| Compound | Space group | System | Theory | Remark | Result | expt. |
|---|---|---|---|---|---|---|
| PtCu3 | Pm-3m | - | PBE | - | energy of formation -0.13 eV/atom | formation enthalpy -43.19 kJ/mol, or -0.1119 eV/atom (powder, direct synthesis calorimetry) |
| cubic Be₄O₇Te | F4̄3m, #216 | under an applied pressure of 3 GPa | PET-OMat-S (machine-learned potential) | - | volume 9.2 Å³/atom | Be4O7Te (F-43m) at ambient pressure: volume 9.06 Å³/atom (diffraction) |
| Pb2HfTiO6 | P4mm | -0.75% biaxial strain in the (100) plane | PBE | - | static permittivity 117.2 | - |
| Si2GeP4 | P21/m | - | SevenNet-0 (machine-learned potential) | - | volume 22.4 Å³/atom | - |
| monoclinic FeNaO₈Se₂ | C2/m, #12 | - | r2SCAN | - | net moment 0.42 μB/atom | - |
| W3GeSi5 | Fmm2 | -3% uniaxial strain along [001] | PBE | - | energy relative to the unstrained cell 19.96 meV/atom; uniaxial stress, positive in tension -15.86 GPa | - |
| monoclinic AuBi₂NiSn₆ | P2, #3 | - | PET-OMat-S (machine-learned potential) | without LO-TO splitting | top optical phonon 161 cm-1 | - |
| IrNi2Si6 | P-3m1 | - | SevenNet-0 (machine-learned potential) | - | bulk modulus 162 GPa | - |
| orthorhombic antimony pentoxide (Sb₂O₅) | Cmcm, #63 | - | rev-vdW-DF2 | - | volume 14.8 Å³/atom | Sb2O5 (C2/c): volume 11.37 Å³/atom (diffraction) |
| trigonal Al₁₀MoW | P312, #149 | (0001) biaxial strain, ε = -2% | EAM (force field) | - | energy relative to the unstrained cell 6.533 meV/atom; mean in-plane stress, positive in tension -3.281 GPa | - |
| trigonal Ga₄SSe₂Te | P3m1, #156 | P3m1 atomic arrangement with 25% mixed pairs | LDA | doubtful: it includes the strain energy of another functional's geometry | energy of formation -0.53 eV/atom | - |
| rhombohedral InS₃Sb | R3m, #160 | at the lattice parameters of InSbSe₃ | PBE+D3(BJ) | - | computed smallest direct gap 1.027 eV | - |
| orthorhombic AlAsInP | Pmm2, #25 | - | PBE0 | - | computed smallest direct gap 2.550 eV | - |
| tetragonal Hf₃O₉PbSr₂ | P4/mmm, #123 | under an applied pressure of 4 GPa | PBE | - | volume 13.9 Å³/atom | - |
| LaAgTi2O6 | P4/mmm | - | MACE-MPA-0+D3(BJ) (machine-learned potential) | - | elastic constant C44 71.62 GPa; Poisson's ratio (Hill average) 0.315; longitudinal speed of sound in a polycrystal 7.149 km/s; transverse speed of sound in a polycrystal 3.717 km/s; elastic Debye temperature 543.5 K | - |
| rhombohedral AgAl | R3̄m, #166 | - | LDA | - | density of states within about 0.2 eV of the Fermi level 0.323 states/eV per atom; mean Fermi velocity 10.10 10⁵ m/s | - |
| rhombohedral AlMo₂SnTi₄ | R3̄m, #166 | - | PBE | - | volume 16.6 Å³/atom | - |
| monoclinic Cd₄SSeTe₂ | C2/m, #12 | - | LDA | - | density 7.255 g/cm³; mean distance to the nearest neighbour 2.788 Å; lattice constant a 13.61 Å; lattice constant b 4.009 Å; lattice constant c 6.950 Å; β of the conventional cell 99.86 ° | - |
| rhombohedral Ga₂PSb | R3̄m, #166 | - | WC+SOC | - | density of states at the Fermi level 0.425 states/eV per atom; mean Fermi velocity 11.16 10⁵ m/s | - |
| delta-niobium nitride | - | - | PBEsol | - | bulk modulus 338 GPa | bulk modulus 319 GPa (on a polycrystal) |
| hexagonal Ge₃N₈Si₃ | P6̄, #174 | (0001) biaxial strain, ε = +3% | PBEsol | doubtful | hole mass (harmonic mean over directions) 1.925 m_e; energy relative to the unstrained cell 28.63 meV/atom | - |
| monoclinic Au₂CuSn | C2/m, #12 | under an applied pressure of 0.5 GPa | PBEsol | - | density 13.71 g/cm³; mean distance to the nearest neighbour 2.759 Å | - |
| hexagonal MoS₂Se₂W | P6̄m2, #187 | (0001) biaxial strain, ε = -0.5% | rev-vdW-DF2 | - | volume 19.4 Å³/atom | - |
| GeO₄Sn | - | ultrathin sheet, uniaxial strain εxx = +1.6%, x ∥ shortest lattice vector | PBE+D3(BJ) | - | ionization energy 8.49 eV | - |